First-principles data

When rhombohedral Al5BeC2N3 [R3m] is calculated with DD-r²SCANH, the calculated VBM–CBM gap is 3.51 eV.
We ran DFT (r2SCAN) on tetragonal Ag2Se4TiZn [I-42m] and found that its calculated VBM–CBM gap is 0.70 eV.
We ran hybrid DFT (HSE06) on cubic AcN [Fm-3m] and found that its calculated VBM–CBM gap is 0.58 eV.
When triclinic Cu3Ge4S42Sc7W12 [P1] is calculated with hybrid DFT (HSE06), the calculated VBM–CBM gap is 1.67 eV.
When orthorhombic CdHfS4Zn [Imma] is calculated with r²SCANh, the calculated VBM–CBM gap is 1.17 eV.
When orthorhombic O4SeTi [Pna2_1] is calculated with DD-r²SCANH with spin-orbit coupling, the calculated VBM–CBM gap is 4.39 eV.
We ran hybrid DFT (HSE06) on rhombohedral ordered InTe0.125S0.875 [R3m] and found that its calculated VBM–CBM gap is 1.58 eV.
Experiment gives P (black phosphorus, Cmce) a band gap of 0.31 eV (single crystal, literature experiment). We ran HSEsol on orthorhombic P [Cmc2_1] and found that its calculated VBM–CBM gap is 2.16 eV.